{"compound": "SnPt2S3Se3", "space_group": "P3m1", "method": "rev-vdW-DF2", "atomic volume [Å³ per atom]": 21}
{"compound": "SbVS4", "space_group": "P-6m2", "system": "spins alternating (0001) planes", "method": "PBE+D3(BJ)", "atomic volume [Å³ per atom]": 19}
{"compound": "PI3", "space_group": "R-3", "system": "-1.5% uniaxial strain along [1-100]", "method": "MACE-MPA-0+D3(BJ) (machine-learned potential)", "remark": "doubtful: this method may have relaxed the cell to another structure than the given one", "atomic volume [Å³ per atom]": 33}
{"compound": "B2NSb", "space_group": "R3m", "method": "TPSS", "atomic volume [Å³ per atom]": 12}
{"compound": "Dy5Ni2Cd4", "space_group": "Pbam", "method": "DFT (PBE)", "atomic volume [Å³ per atom]": 23}
{"compound": "CuPt-ordered InGaSb2", "method": "DFT (PBE)", "atomic volume [Å³ per atom]": 33}
{"compound": "Gd2O3", "space_group": "P-4m2", "method": "r2SCAN meta-GGA", "atomic volume [Å³ per atom]": 16, "experimental value": "Gd2O3 (Ia-3): volume = 15.70 Å³/atom (diffraction)"}
{"compound": "33R-SiC", "system": "-3% uniaxial strain along [1-100]", "method": "EDIP (force field)", "atomic volume [Å³ per atom]": 10, "experimental value": "unstrained SiC (P3m1): volume = 10.33 Å³/atom (diffraction)"}